Computed values

Crystal & Symmetry & System & experiment & Method & Remark & Result \\
\hline
ordered SrNiCuSi$_{0.5}$Ge$_{0.5}$ & P3m1 & m/n superlattice, m = 1, n = 1 & - & r²SCAN & - & density of states within about 0.4 eV of the Fermi energy 0.447 states/eV per atom \\
ordered Mg$_{0.5}$Zn$_{0.5}$Pd$_{3}$Cu$_{2}$ & P$\bar{3}$m1 & m/n superlattice, m = 1, n = 1 & - & MS-B86bl & doubtful: it includes the strain energy of another functional's geometry & E$_{f}$ -0.34 eV atom⁻¹ \\
MgYCuAsP & P3m1 & m/n superlattice, m = 2, n = 2 & - & GGA-PBEsol & doubtful: differences from other cells or methods may come from unequal k-meshes, smearings or other settings & VRH shear modulus G 45.51 GPa; E$_{Hill}$ 115.0 GPa; C$_{11}$ 159.0 GPa; C$_{12}$ 50.51 GPa; C$_{13}$ 52.58 GPa; C$_{33}$ 110.2 GPa \\
Sc$_{4}$CuAuZnAl & R3m & m/n superlattice, m = 1, n = 1 & - & GGA-PBEsol & - & calculated electronic band gap 0.00 eV \\
ordered MgSn$_{0.5}$Ge$_{0.5}$O$_{3}$ & C2/m & m/n superlattice, m = 1, n = 1 & - & GGA-PBEsol & - & conduction-band effective mass 0.26 m₀ \\
V4AlInC2 & P-3m1 & 2 + 2 superlattice & - & GGA-PBEsol & - & density of states within about 0.4 eV of the Fermi energy 0.600 states/eV per atom \\
Co$_{2}$NiPdSi$_{4}$ & P1 & m/n superlattice, m = 1, n = 1 & - & PET-OMat-S (machine-learned potential) & - & cell volume per atom 11.9 A^3/atom \\
Ag$_{2}$Ga & Cmcm & - & - & HSE06 & - & density of states within about 0.4 eV of the Fermi energy 0.244 states/eV per atom \\
AgAuCu$_{4}$ & Amm2 & m/n superlattice, m = 1, n = 1 & - & BLYP & doubtful: it includes the strain energy of another functional's geometry & E$_{f}$ 0.08 eV atom⁻¹ \\
LaZrP$_{2}$ & R$\bar{3}$m & - & - & r²SCAN & - & cell volume per atom 22.4 A^3/atom \\
CaPb$_{2}$Se$_{3}$ & Immm & - & - & r²SCAN & - & cell volume per atom 28.6 A^3/atom \\
ordered Mo$_{0.5}$W$_{0.5}$FePt$_{2}$ & P4/mmm & m/n superlattice, m = 1, n = 1 & - & GGA-PBEsol & - & C$_{11}$ 540.1 GPa; C$_{12}$ 83.25 GPa; C$_{13}$ 180.5 GPa; C$_{33}$ 408.6 GPa; C$_{44}$ 156.7 GPa; Voigt-Reuss-Hill Poisson ratio ν$_{VRH}$ 0.272 \\
CdHgMg$_{4}$S$_{2}$Te$_{3}$Se & Cm & m/n superlattice, m = 1, n = 1 & - & GGA-PBEsol & - & harmonic average of the effective mass of holes over crystal directions 0.234 m₀ \\
Hf$_{2}$IrPdSi$_{2}$ & Pmc2$_{1}$ & m/n superlattice, m = 1, n = 1 & - & r²SCAN & - & density of states within about 0.4 eV of the Fermi energy 0.477 states/eV per atom \\
Ta$_{2}$Cu$_{3}$Ni$_{3}$ & P$\bar{6}$m2 & - & - & r²SCAN & - & density of states within about 0.4 eV of the Fermi energy 0.821 states/eV per atom \\
ordered Sr$_{0.5}$Ca$_{0.5}$IrO$_{3}$ & C2/m & m/n superlattice, m = 2, n = 2 & - & HSEsol & - & magnetic moment 0.20 μB per atom \\
Nb$_{5}$Cr & Cmmm & - & - & MACE-MPA-0 (machine-learned potential) & - & VRH shear modulus G 29.22 GPa; E$_{Hill}$ 83.30 GPa; Γ-point frequency of the computational cell's topmost phonon branch 226.2 1/cm; Voigt-Reuss-Hill Poisson ratio ν$_{VRH}$ 0.425; polycrystalline P-wave velocity 5.186 km s⁻¹; polycrystalline transverse sound velocity 1.869 km s⁻¹ \\
K6OS2 & P-3m1 & - & - & HSE06 & - & photon energy at which the absorption coefficient reaches 10 μm⁻¹ 4.049 eV; R(589 nm) 9.067 %; refractive index at 589 nm 1.862; extinction coefficient at 589 nm 0.000; refractive index at 193 nm 2.370; extinction coefficient at 193 nm 1.026 \\
Fe4Ni2AlGa & P-4m2 & 2 + 2 superlattice & - & TPSS & - & magnetic moment 1.21 μB per atom \\
HfWSi & Pnma & - & - & r²SCAN & - & E$_{f}$ -0.66 eV atom⁻¹ \\
Cr3Si-type V$_{3}$Pt & - & - & volume 13.95 Å³/atom (diffraction) & PET-OMAD-S (machine-learned potential) & - & cell volume per atom 13.4 A^3/atom \\
CaMgSbI & - & free-standing 2D crystal, 2L, parallel, top-layer I over bottom-layer Ca & - & rVV10 & - & interlayer binding energy of the bilayer 0.232 J m⁻² \\
ZrCuSiAs-type LaZnAsO & - & - & - & r²SCAN+rVV10 & - & cell volume per atom 18.8 A^3/atom \\
Fe3Pd2Pt2Ni & I4mm & 1 + 1 superlattice & - & MACE-MPA-0 (machine-learned potential) & - & E$_{f}$ -0.14 eV atom⁻¹ \\